Calculations on VMoSiC3 (space group No. 156) with PET-OMat-S (machine-learned potential) yield a C44 of 34.20 GPa, a ν_H of 0.372, a longitudinal sound speed in the polycrystalline material of 7.409 km s⁻¹, a polycrystalline transverse sound velocity of 3.348 km s⁻¹ and a Debye temperature from elastic constants of 496.5 K.

Calculations on PdS (space group No. 194) (+1% equibiaxial strain in (0001)) with LDA yield a lowest optical phonon frequency at Γ (imaginary shown as negative) of 88.64 cm-1.

Calculations on trirutile MgBi2O6 (-1.5% axial strain in the [110] direction) with B3PW91 yield a calculated electronic band gap of 1.34 eV. In the lab, MgBi2O6 (P42/mnm) shows an optical gap of 1.8 eV (at an unstated temperature, on a degenerate n-type polycrystal).

Calculations on Rb2KNF6 (space group No. 225) with PET-MAD-S 1.6 (machine-learned potential) yield a bulk modulus of 43 GPa.

With r²SCAN+D3(BJ), we obtain for C10H12N2S4 (space group No. 2) an effective mass of electrons of 1.96 m0.

With r2SCAN, we obtain for TiSnPt2S8 (space group No. 12) a directional harmonic mean hole mass ⟨1/m_h*⟩⁻¹ of 0.825 m0.

With PBEsol, we obtain for RhIn (space group No. 12) a ΔH_f of -0.31 eV/atom.

With PBEsol, we obtain for BaZrF6 (space group No. 225) (-0.75% equibiaxial strain in (110)) a median of the energy distribution of optical transitions of 11.59 eV, a strain energy of 0.848 meV per atom and an average in-plane normal stress (+ tensile, − compressive) of -0.518 GPa.